Calculated properties

bixbyite diindium trioxide; r²SCAN; magnetic moment per atom 0.00 μ_B/atom
Cr3GaN (P-4m2); r²SCAN; magnetic moment per atom 0.00 μ_B/atom
Sc5Te3 (P63/mcm); r²SCAN; incompressibility 74 GPa
antimony selenide iodide (SbSeI) (Pnma); r2SCAN+rVV10; calculated density 5.66 g/cm^3; energy above the lowest-energy combination of other phases -42 meV/atom; E_coh 2.68 eV per atom [observed: density = 5.88 g/cm³ (298 K, X-ray)]
ordered Ba0.5Ca0.5Te2 (I422); r²SCAN; calculated density 5.30 g/cm^3; energy above the lowest-energy combination of other phases 75 meV/atom; E_coh 3.48 eV per atom
Mg4Rh7P6 (Im-3m), (111) surface plane; r²SCAN; work function Φ 4.40 eV
Rb6O2Te (P4/mmm); HSE; calculated minimum direct band gap 0.98 eV; calculated band-gap energy (incl. SOC) 0.94 eV
CuV2O6 (P-1); r²SCAN (remark: the magnetic order is undecided); magnetic moment per atom 0.11 μ_B/atom
Sc4GeN3 (P63/mmc); r2SCAN+rVV10; average volume per atom 13.2 Å³/atom
V4SiTe4S4 (F-43m); HSE; calculated energy band gap 0.89 eV
YbPtIn (P-62m); the Hubbard-I limit (on PBEsol, with multiplets scaled to measurement); valence state of the f-block ion (Hubbard-I limit) 3; Hubbard-I excitation energy for fⁿ → fⁿ⁺¹ + valence-band hole 0.2 eV
LaNiGa (Pnma), (010) surface plane, spin-paired calculation; r²SCAN; surface energy γ 1.01 J/m²